crystal, space group, system, functional, calculated minimum direct band gap [eV], observed
KCl (muriate of potash), -, (001)-plane biaxial strain: -1.2%, PBE0@PBE, 7.164, "unstrained KCl (rocksalt, Fm-3m): band gap 8.4 eV"
ZnSe (zinc monoselenide), P6₃mc, in the unit cell of MnSe, RPBE, 0.839, "unstrained ZnSe (P63mc): band gap 2.87 eV (single crystal, 15 K, optical transmission)"
ordered Ga₀.₅Al₀.₅As, P-4m2, -, PBEsol, 1.059, -
IrSb₃ (iridium triantimonide), Im-3, in the unit cell of CoSb₃, HSE06, 1.041, -
anatase TiO2, I41/amd, +1% biaxial strain in the (110) plane, GFN1-xTB (tight binding), 1.772, "unstrained TiO2 (anatase, I41/amd): smallest direct gap 3.5 eV"
ordered LiTa₀.₅Nb₀.₅O₃, C2, "ε_biax = -2.25% in the (001) plane, all other strains zero", HSE06@PBE, 5.594, -
InTaO₄ (indium orthotantalate), Cmc2₁, -, HSE06@PBE, 3.587, -
PbSb2O6, R3, -, PBEsol, 1.498, -
ilmenite-type ZnSnO3, R-3, "+3% biaxial strain in the (0001) plane, other dimensions held", LDA, 1.072, "unstrained ZnSnO3 (R-3): band gap 3.7 eV (powder, optical absorption)"
ScTaO₄ (scandium orthotantalate), Pbcn, in the unit cell of AlTaO₄, LDA, 3.401, -
Mg₃SeTe₂, P3m1, (0001)-plane biaxial strain: +1%, HSE06@PBE, 2.686, -
BaSrTi2O6, P4/mmm, +6.75% shear strain between [110] and [001], HSEsol, 2.922, "BaSrTi2O6 (alloy, Pm-3m): smallest direct gap 3.96 eV (film, optical transmittance)"